Computed values

Te substituting for Sb (site 4 of 6) in In5AlSb6 [P3m1] (1 in 18) was studied in r2SCAN meta-GGA (remark: doubtful), where its energy of substitution equals 0.26 eV.
A neutral Se vacancy (V(Se)) (next to 2 Sn and 1 Ti) in a sheet of TiSnS3Se (36-atom supercell) was studied in DFT (PBEsol) (remark: doubtful), where its work function φ equals 5.51 eV.
The (001) surface of In2S2Se [C2/c] (6.0 Å film) was studied in TM, where its valence band maximum below the vacuum level equals 5.73 eV.
Within HSE12+SOC, WMo2S6 [Cm] is found to have a calculated E_gap of 1.52 eV.
monoclinic CsMgTlTe2 [C2/m] was studied in r2SCAN meta-GGA, where its directional harmonic mean hole mass ⟨1/mh*⟩⁻¹ equals 1.819 mₑ, its GH equals 7.23 GPa, its Young's modulus E in the Hill approximation equals 18.31 GPa, its isotropic Poisson ratio (VRH) equals 0.266, its polycrystalline longitudinal elastic wave velocity vl equals 2.136 km/s and its polycrystalline shear wave velocity equals 1.206 km/s.
As measured, ZnSnP2 (I-42d) has a band gap of 1.62 eV. ordered chalcopyrite zinc tin phosphide was studied in r2SCAN+rVV10+SOC, where its calculated width of the largest electronic gap close to EF equals 1.263 eV and its calculated HOMO-LUMO gap equals 1.263 eV.
The (100) facet of tetragonal NbNi2Al5 [I4/mmm] (5.9 Å thin film) was studied in r2SCAN meta-GGA, where its density of electronic states g(E) within roughly 0.2 eV on either side of the Fermi level equals 0.401 states/eV per atom.
Within HSE06 hybrid DFT, the (010) facet of monoclinic Rb2SnZn2Te4 [C2/m] (4.4 Å thin film) is found to have an electron affinity of 2.67 eV.
The (010) facet of orthorhombic NbW3Mo2 [Imma] (9.5 Å thin film) was studied in DFT (PBEsol), where its calculated E_gap equals 0.00 eV.
orthorhombic In2STe2 [Imm2] was studied in HSE06 hybrid DFT, where its E_form equals -0.49 eV per atom.
Within HSE06 hybrid DFT, the (11-20) facet of rhombohedral Ta2NbWC3 [R3m] (6.2 Å thin film) (remark: doubtful: it includes the strain energy of another functional's geometry) is found to have a surface energy of 3.43 J m-2.
orthorhombic BaAuIn2Ge [Fmm2] was studied in r2SCAN meta-GGA, where its density of electronic states g(E) within roughly 0.4 eV on either side of the Fermi level equals 0.324 states/eV per atom.
The (001) facet of monoclinic germania (7.0 Å thin film) was studied in HSE06 hybrid DFT, where its valence band maximum below the vacuum level equals 8.87 eV.
Within DFT (PBEsol), hexagonal Pt3Pd3Zn [P63/m] is found to have a density of electronic states g(E) within roughly 0.4 eV on either side of the Fermi level of 1.251 states/eV per atom.
Se substituting for Cl (next to 1 Au) in Cs2AgAuCl6 [I4/mmm] (1 in 18) was studied in DFT (PBEsol), where its total spin moment per cell equals 1 μ_B and its maximum atom-resolved spin moment equals 0.464 μ_B.
Experimentally, AgCd2GaSe4 (Pmn21) has a band gap of 1.7 eV (293 K, optical absorption edge). wurtz-stannite AgCd2GaSe4 was studied in r2SCAN meta-GGA, where its calculated E_gap equals 0.96 eV.
A neutral N interstitial (N(i)) in hexagonal ordered Hf0.5Ti0.5N [P63/mmc] (32-atom host supercell, chemical potentials taken from the elemental phases) was studied in PET-OMat-S (machine-learned potential), where its energy of formation equals 3.42 eV.
Within PET-OMAD-S (machine-learned potential), the (11-20) facet of rhombohedral MgLaPdAg [R3m] (9.3 Å thin film) is found to have a surface energy of 0.87 J m-2.
A neutral Te vacancy (V(Te)) (site 5 of 7) in trigonal W2Mo2STe7 [P3m1] (36-atom host supercell, chemical potentials taken from the elemental phases) was studied in HSE06 hybrid DFT (remark: doubtful: it includes the strain energy of another functional's geometry), where its energy of formation equals 1.76 eV.
The (010) facet of monoclinic BaAsF [C2/m] (8.9 Å thin film) was studied in HSE06 hybrid DFT (remark: doubtful: it includes the strain energy of another functional's geometry), where its surface energy equals 0.27 J m-2.
The (001) facet of monoclinic Au4Ag3In2 [C2/m] (8.4 Å thin film) was studied in DFT (PBEsol), where its calculated E_gap equals 0.00 eV.
Within r2SCAN+D3(BJ), P substituting for Se (site 1 of 2) in YCu2BiO2Se2 [P4mm] (1 in 8) (remark: doubtful) is found to have a total spin moment per cell of 0.333 μ_B and a maximum atom-resolved spin moment of 0.062 μ_B.
Within DFT (PBEsol), a (010) slab of NiYb (t ≈ 10 Å, outermost Ni atoms replaced with Pt) is found to have a maximum atom-resolved spin moment of 0.180 μ_B.
Within r2SCAN meta-GGA, Pt replacing Pd (Pt(Pd)) (site 1 of 2) in tetragonal MgPd2Cu [I4/mmm] (sublattice concentration 1/16) is found to have an a of 4.240 Å, a length of lattice vector c of 12.64 Å, an avg. dopant–NN distance (8 neighbors) of 2.641 Å and a per-atom volume change ΔV/V0 of 0.006 %.
A neutral W vacancy (next to 4 Ta and 4 W) in Ta2Nb2W7Mo [P3m1] (36-atom cell, from the pure elements) was studied in AM05 (remark: doubtful: it includes the strain energy of another functional's geometry), where its energy of formation equals 4.42 eV.
monoclinic Ba3Cu4Sb4 [C2/m] was studied in PET-MAD-S 1.6 (machine-learned potential) (remark: without LO-TO splitting), where its highest optical phonon frequency at Γ equals 191 cm-1.
Within HSE06+D3, TaVSe5 [Pmn21] is found to have an average volume per atom of 31.4 Å^3/atom.
Within DFT (PBEsol), Ru replacing Fe (Ru(Fe)) in orthorhombic SrFe2In3 [Cmcm] (sublattice concentration 1/8) (remark: not the ground state) is found to have an energy of substitution of -0.31 eV.
Within mBEEF, P replacing Se (P(Se)) (site 2 of 5) in monoclinic ordered HfS0.75Se1.25 [Pm] (sublattice concentration 1/10) is found to have a calculated HOMO-LUMO gap of 0.000 eV.
The (110) facet of orthorhombic Cu3AsTe4 [Pmn21] (10.9 Å thin film) was studied in BEEF-vdW (remark: doubtful: it includes the strain energy of another functional's geometry), where its surface energy equals 0.27 J m-2.
Within DFT (PBEsol), the (010) surface of AgZnInSe3 [Cm] (8.3 Å film) is found to have a valence band maximum below the vacuum level of 5.54 eV.
The (111) facet of cubic Cu3Sn [Pm-3m] (11.0 Å thin film) was studied in MS-B86bl (remark: doubtful: it includes the strain energy of another functional's geometry), where its surface energy equals 0.76 J m-2.